Crystal & Symmetry & Case & Method & Remark & Highest zone-center phonon frequency [cm⁻¹] & lab value \\
\hline
Sn3Zn2S5 & I4/mmm & - & DFT-PBEsol & without LO-TO splitting & 291 & - \\
ordered Mg0.5Cd0.5Te & P4/mmm & uniaxially strained by -1% along [001] & DFT-PBEsol & without LO-TO splitting & 180 & - \\
SnSiGe2 & P3m1 & +3% biaxial strain in the (0001) plane, other dimensions held & DFT-PBE & without LO-TO splitting & 328 & - \\
ordered InSb0.75P0.25 & P-43m & - & DFT (r2SCAN) & without LO-TO splitting & 274 & - \\
BaSrTiSnO6 & Pmm2 & - & DFT (LDA) & without LO-TO splitting & 787 & - \\
rock-salt TiN & Fm-3m & - & MACE-MPA-0 (machine-learned potential) & without LO-TO splitting & 448 & - \\
rock-salt SrSe & - & - & revPBE & without LO-TO splitting & 120 & zone-centre TO phonon = 141 cm⁻¹ \\
TiW & Cmmm & uniaxially strained by +3% along [010], zero transverse strain & DFT (r2SCAN) & without LO-TO splitting & 226 & - \\
ordered AlP0.5Sb0.5 & P-4m2 & uniaxially strained by -1.2% along [100] & PBE+D3 & without LO-TO splitting & 388 & - \\
SnO2 & P42/nmc & in the ZrO2 lattice & DFT-PBEsol & without LO-TO splitting & 691 & unstrained SnO2 (rutile, P42/mnm): highest zone-centre phonon = 782 cm⁻¹ (single crystal, B2g) \\
epsilon-InSe & P-6m2 & -2% biaxial strain in the (0001) plane & PET-OMAD-S+D3(BJ) (machine-learned potential) & without LO-TO splitting & 239 & unstrained InSe (P-6m2): highest zone-centre phonon = 226 cm⁻¹ (Raman scattering) \\
ordered Si0.5Ge0.25Sn0.25 & P3m1 & at p = 4 GPa & MACE-MPA-0 (machine-learned potential) & without LO-TO splitting & 430 & - \\
HfGeO4 & Cmmm & - & DFT-PBE & without LO-TO splitting & 774 & - \\
ordered Zr0.25Ti0.75Si & Pmm2 & - & PET-OMat-S (machine-learned potential) & without LO-TO splitting & 386 & - \\
LiNd2AgP4 & P-4m2 & - & PET-OMat-S (machine-learned potential) & without LO-TO splitting & 398 & - \\
SrVP2 & I4/mmm & - & PET-OMat-S (machine-learned potential) & without LO-TO splitting & 390 & - \\
ordered Na2S0.5Se0.5 & P4/mmm & biaxially strained by +1% in the (001) plane & r2SCAN+D3(BJ) & without LO-TO splitting & 250 & - \\
rutile MgF2 & - & biaxially strained by -1.2% in the (001) plane & PBE+D3 & without LO-TO splitting & 523 & unstrained MgF2 (rutile, P42/mnm): highest zone-centre phonon = 511.2 cm⁻¹ (single crystal, 300 K, Raman spectroscopy) \\
LiOH & R3m & uniaxially strained by -4.5% along [0001] & DFT-PBEsol & without LO-TO splitting & 3558 & unstrained LiOH (P4/nmm): highest zone-centre phonon = 3678 cm⁻¹ (powder, infrared absorption) \\
wurtzite MgTe & P63mc & +4.5% biaxial strain in the (10-10) plane & DFT-PBEsol & without LO-TO splitting & 251 & - \\
InAlS3 & R-3c & - & MACE-MPA-0 (machine-learned potential) & without LO-TO splitting & 352 & - \\
HfNb3O8 & Cmmm & - & MACE-MPA-0 (machine-learned potential) & without LO-TO splitting & 573 & - \\
AgInSn & P3m1 & - & SevenNet-l3i5 (machine-learned potential) & without LO-TO splitting & 117 & - \\
TiCoZn2 & Fm-3m & - & DFT-PBE & without LO-TO splitting & 283 & - \\
Pt2CuAl6 & I4/mmm & - & EAM (force field) & without LO-TO splitting & 291 & - \\
MnCuZnAl & P4mm & - & MACE-MPA-0 (machine-learned potential) & without LO-TO splitting & 298 & - \\
Nb2CrSi6 & C222 & - & PET-OMat-S (machine-learned potential) & without LO-TO splitting & 434 & - \\
Li6NBr3 & Fm-3m & - & SevenNet-0 (machine-learned potential) & without LO-TO splitting & 579 & - \\
hexagonal-diamond Ge & P63/mmc & - & GFN1-xTB (tight binding) & without LO-TO splitting & 232 & highest zone-centre phonon = 299 cm⁻¹ (4-layer polytype, powder, Raman) \\
BaTiO3 & Amm2 & +1.5% uniaxial strain along [010] & PET-OMat-S (machine-learned potential) & without LO-TO splitting & 568 & unstrained BaTiO3 (Amm2): highest zone-centre phonon = 532 cm⁻¹ (Raman scattering) \\
InBN2 & R3m & - & DFT-PBE & without LO-TO splitting & 1137 & - \\
ordered Hg0.25Zn0.75S & P3m1 & biaxially strained by -1.5% in the (0001) plane & DFT-PBE & without LO-TO splitting & 327 & - \\